{"compound": "Ti₅Ni₆Al", "space_group": "Immm", "method": "r2SCAN meta-GGA", "volume [Å³ per atom]": 13}
{"compound": "Sr₂PtCuAl₄", "space_group": "Pm", "method": "DFT (PBEsol)", "volume [Å³ per atom]": 21}
{"compound": "CaPtAl₃", "space_group": "Fmm2", "method": "r2SCAN meta-GGA", "volume [Å³ per atom]": 20}
{"compound": "MgNbCo₂", "space_group": "P4/mmm", "method": "DFT (PBEsol)", "volume [Å³ per atom]": 14}
{"compound": "Cu₃VS₂Se₂", "space_group": "Cmm2", "method": "PET-MAD-S 1.6 (machine-learned potential)", "volume [Å³ per atom]": 21}
{"compound": "Pd₅Se₄", "space_group": "P2₁/c", "method": "r2SCAN meta-GGA", "volume [Å³ per atom]": 19}
{"compound": "Ba₃Mg₂Zn", "space_group": "P4/mmm", "method": "DFT (PBEsol)", "volume [Å³ per atom]": 36}
{"compound": "Hf₂CoSi₂", "space_group": "C2/m", "method": "r2SCAN meta-GGA", "volume [Å³ per atom]": 15}
{"compound": "Y₆In₃O₂", "space_group": "I4/mmm", "method": "DFT (PBEsol)", "volume [Å³ per atom]": 24}
{"compound": "TaMoReS₆", "space_group": "Cm", "method": "r2SCAN+D3(BJ)", "volume [Å³ per atom]": 18}
{"compound": "BaSr₂SnO", "space_group": "P4/mmm", "method": "MACE-MPA-0 (machine-learned potential)", "volume [Å³ per atom]": 30}
{"compound": "Mn₂VCo₄Ga", "space_group": "Amm2", "method": "r2SCAN meta-GGA", "remark": "doubtful", "volume [Å³ per atom]": 12}
{"compound": "RbKH2I4", "space_group": "I422", "method": "AM05", "volume [Å³ per atom]": 38}
{"compound": "Y3AlS", "space_group": "R-3m", "method": "r2SCAN meta-GGA", "volume [Å³ per atom]": 27}
{"compound": "nickel monoboride", "space_group": "Pnma", "experimental value": "NiB (Cmcm): volume 8.02 Å³/atom (diffraction)", "method": "DFT (PBEsol)", "volume [Å³ per atom]": 8}
{"compound": "Ag4CuAl3", "space_group": "P2/m", "method": "EAM (force field)", "volume [Å³ per atom]": 16}
{"compound": "lead selenide", "space_group": "Cmcm", "experimental value": "PbSe (Fm-3m): volume 28.71 Å³/atom (diffraction)", "method": "GFN1-xTB (tight binding)", "volume [Å³ per atom]": 26}
{"compound": "HfV₃In₂C₂", "space_group": "P3m1", "method": "r2SCAN meta-GGA", "volume [Å³ per atom]": 14}
{"compound": "Mg₂In₆Ga", "space_group": "Immm", "method": "MACE-MPA-0 (machine-learned potential)", "volume [Å³ per atom]": 25}
{"compound": "Ta5Mn", "space_group": "Cmmm", "method": "PET-OMat-S (machine-learned potential)", "volume [Å³ per atom]": 17}
{"compound": "MgHgTe₂", "space_group": "Pmn2₁", "method": "r2SCAN meta-GGA", "volume [Å³ per atom]": 35}
{"compound": "R-niobium pentoxide", "space_group": "C2/m", "experimental value": "volume 14.64 Å³/atom (diffraction)", "method": "HSE06 hybrid DFT", "volume [Å³ per atom]": 14}
{"compound": "BiSb", "space_group": "R3m", "method": "PET-OMAD-S (machine-learned potential)", "volume [Å³ per atom]": 32}
{"compound": "Na₄SiCN₄", "space_group": "C2/m", "method": "SevenNet-0 (machine-learned potential)", "remark": "doubtful", "volume [Å³ per atom]": 15}
{"compound": "Cu₈Ni₄In₃Sn", "space_group": "I4mm", "method": "HSE06 hybrid DFT", "volume [Å³ per atom]": 14}
{"compound": "La₃PSe₂", "space_group": "Immm", "method": "DFT (PBEsol)", "volume [Å³ per atom]": 27}
{"compound": "LaH₂Br", "space_group": "C2/m", "method": "r2SCAN+D3(BJ)", "volume [Å³ per atom]": 19}
{"compound": "SrMgAu₂Zn₂", "space_group": "P3̄m1", "method": "r2SCAN meta-GGA", "volume [Å³ per atom]": 21}
{"compound": "La₃InGe", "space_group": "Fmmm", "method": "DFT (PBEsol)", "volume [Å³ per atom]": 29}
{"compound": "Ti₂Au₃", "space_group": "P4/nmm", "method": "DFT (PBEsol)", "volume [Å³ per atom]": 16}
{"compound": "La₂WN₄", "space_group": "Fddd", "method": "MACE-MPA-0+D3(BJ) (machine-learned potential)", "volume [Å³ per atom]": 17}
{"compound": "RuBiPb", "space_group": "Fdd2", "method": "r2SCAN meta-GGA", "volume [Å³ per atom]": 24}